Hf3Ni4Sb4 (I-42m) was studied in r2SCAN meta-GGA, where its G equals 71.7 GPa, its E equals 180 GPa, its Poisson's ratio σ equals 0.25, its D_calc equals 9.59 g/cm^3, its bulk modulus under hydrostatic loading equals 122 GPa and its elastic anisotropy (universal index) equals 0.02.
Within r2SCAN+U, F2FeO8P2V (P-1) is found to have a G of 52.9 GPa, an E of 126 GPa, a Poisson's ratio σ of 0.19, a D_calc of 3.42 g/cm^3, a bulk modulus under hydrostatic loading of 54.1 GPa and an elastic anisotropy (universal index) of 2.3.
Ba3Ir2O9Y (P-3m1) was studied in r2SCAN meta-GGA, where its G equals 79.0 GPa, its E equals 204 GPa, its Poisson's ratio σ equals 0.29, its D_calc equals 8.13 g/cm^3, its bulk modulus under hydrostatic loading equals 162 GPa and its elastic anisotropy (universal index) equals 0.06.
MgMnS2 (R3m) was studied in r2SCAN meta-GGA, where its G equals 19.6 GPa, its E equals 53.1 GPa, its Poisson's ratio σ equals 0.35, its D_calc equals 2.69 g/cm^3, its bulk modulus under hydrostatic loading equals 60.5 GPa and its elastic anisotropy (universal index) equals 1.2.
RhPS4 (P-1) was studied in r2SCAN+rVV10, where its G equals 12.3 GPa, its E equals 31.1 GPa, its Poisson's ratio σ equals 0.26, its D_calc equals 3.38 g/cm^3, its bulk modulus under hydrostatic loading equals 15.6 GPa and its elastic anisotropy (universal index) equals 6.9.
Within r2SCAN+U, Ca3Ni2O6 (I4/mmm) is found to have a G of 63.2 GPa, an E of 163 GPa, a Poisson's ratio σ of 0.29, a D_calc of 4.29 g/cm^3, a bulk modulus under hydrostatic loading of 131 GPa and an elastic anisotropy (universal index) of 0.19.
Pt6ZnSb (Fm-3m) was studied in r2SCAN meta-GGA, where its G equals 60.0 GPa, its E equals 165 GPa, its Poisson's ratio σ equals 0.38, its D_calc equals 18 g/cm^3, its bulk modulus under hydrostatic loading equals 224 GPa and its elastic anisotropy (universal index) equals 0.26.
Within r2SCAN meta-GGA, AgAu2In (I-4m2) is found to have a G of 20.7 GPa, an E of 58.6 GPa, a Poisson's ratio σ of 0.41, a D_calc of 14 g/cm^3, a bulk modulus under hydrostatic loading of 114 GPa and an elastic anisotropy (universal index) of 2.0.
Ca2NiPdSn4 (Amm2) was studied in r2SCAN meta-GGA, where its G equals 29.0 GPa, its E equals 75.6 GPa, its Poisson's ratio σ equals 0.31, its D_calc equals 6.65 g/cm^3, its bulk modulus under hydrostatic loading equals 62.4 GPa and its elastic anisotropy (universal index) equals 0.92.
K2Mo2NiO8 (Cmce) was studied in r2SCAN+U, where its G equals 19.9 GPa, its E equals 51.7 GPa, its Poisson's ratio σ equals 0.30, its D_calc equals 3.46 g/cm^3, its bulk modulus under hydrostatic loading equals 41.4 GPa and its elastic anisotropy (universal index) equals 0.84.
Within r2SCAN meta-GGA, MgNiPtZn (I-4m2) is found to have a G of 54.3 GPa, an E of 145 GPa, a Poisson's ratio σ of 0.34, a D_calc of 10.4 g/cm^3, a bulk modulus under hydrostatic loading of 147 GPa and an elastic anisotropy (universal index) of 2.7.
Cr2MnB2 (P4/mbm) was studied in r2SCAN meta-GGA, where its G equals 209 GPa, its E equals 484 GPa, its Poisson's ratio σ equals 0.16, its D_calc equals 6.68 g/cm^3, its bulk modulus under hydrostatic loading equals 237 GPa and its elastic anisotropy (universal index) equals 0.10.
Within r2SCAN+rVV10, C7H13N3 (P-1) is found to have a G of 6.1 GPa, an E of 15.5 GPa, a Poisson's ratio σ of 0.27, a D_calc of 1.33 g/cm^3, a bulk modulus under hydrostatic loading of 10.7 GPa and an elastic anisotropy (universal index) of 2.6.
Within r2SCAN+U, F5LaMn (C2/c) is found to have a G of 24.0 GPa, an E of 65.2 GPa, a Poisson's ratio σ of 0.36, a D_calc of 3.96 g/cm^3, a bulk modulus under hydrostatic loading of 77.5 GPa and an elastic anisotropy (universal index) of 6.0.
CuN3Sc4 (P63/mmc) was studied in r2SCAN meta-GGA, where its G equals 91.3 GPa, its E equals 227 GPa, its Poisson's ratio σ equals 0.24, its D_calc equals 4.52 g/cm^3, its bulk modulus under hydrostatic loading equals 147 GPa and its elastic anisotropy (universal index) equals 0.26.
Within r2SCAN+rVV10, Nb3Te4 (P63/m) is found to have a G of 41.1 GPa, an E of 102 GPa, a Poisson's ratio σ of 0.24, a D_calc of 7.20 g/cm^3, a bulk modulus under hydrostatic loading of 65.0 GPa and an elastic anisotropy (universal index) of 0.53. In experiments on it, the bulk modulus is 70 GPa (synchrotron powder X-ray diffraction in a diamond anvil cell).
filled skutterudite Co4Sb12Sn was studied in r2SCAN meta-GGA, where its G equals 53.4 GPa, its E equals 134 GPa, its Poisson's ratio σ equals 0.25, its D_calc equals 7.90 g/cm^3, its bulk modulus under hydrostatic loading equals 90.9 GPa and its elastic anisotropy (universal index) equals 0.36.
GaPdSm (Pnma) was studied in r2SCAN meta-GGA, where its G equals 22.8 GPa, its E equals 63.4 GPa, its Poisson's ratio σ equals 0.39, its D_calc equals 8.91 g/cm^3, its bulk modulus under hydrostatic loading equals 95.8 GPa and its elastic anisotropy (universal index) equals 1.4.
Within r2SCAN meta-GGA, Rh4Sn3Te (Pm) is found to have a G of 62.2 GPa, an E of 162 GPa, a Poisson's ratio σ of 0.31, a D_calc of 9.96 g/cm^3, a bulk modulus under hydrostatic loading of 136 GPa and an elastic anisotropy (universal index) of 0.66.
CaFeNiAs2 (I-4m2) was studied in r2SCAN meta-GGA, where its G equals 28.4 GPa, its E equals 74.5 GPa, its Poisson's ratio σ equals 0.31, its D_calc equals 5.82 g/cm^3, its bulk modulus under hydrostatic loading equals 57.3 GPa and its elastic anisotropy (universal index) equals 1.9.
AlCu (Cmcm) was studied in r2SCAN meta-GGA, where its G equals 42.8 GPa, its E equals 115 GPa, its Poisson's ratio σ equals 0.35, its D_calc equals 5.65 g/cm^3, its bulk modulus under hydrostatic loading equals 126 GPa and its elastic anisotropy (universal index) equals 5.6. Experimentally, AlCu (body-centred orthorhombic) has a Young's modulus of 138 GPa. Experimentally, AlCu (body-centered orthorhombic) has a density of 5.13 g/cm³.
Within r2SCAN meta-GGA, FeRu2Sn (Fm-3m) is found to have a G of 101 GPa, an E of 263 GPa, a Poisson's ratio σ of 0.30, a D_calc of 10.6 g/cm^3, a bulk modulus under hydrostatic loading of 219 GPa and an elastic anisotropy (universal index) of 0.30.
InScZr3 (Cmcm) was studied in r2SCAN meta-GGA, where its G equals 34.4 GPa, its E equals 90.7 GPa, its Poisson's ratio σ equals 0.32, its D_calc equals 6.27 g/cm^3, its bulk modulus under hydrostatic loading equals 84.1 GPa and its elastic anisotropy (universal index) equals 1.3.
Within r2SCAN meta-GGA, Al9Pt3Sr (R32) is found to have a G of 71.0 GPa, an E of 176 GPa, a Poisson's ratio σ of 0.24, a D_calc of 6.47 g/cm^3, a bulk modulus under hydrostatic loading of 113 GPa and an elastic anisotropy (universal index) of 0.11.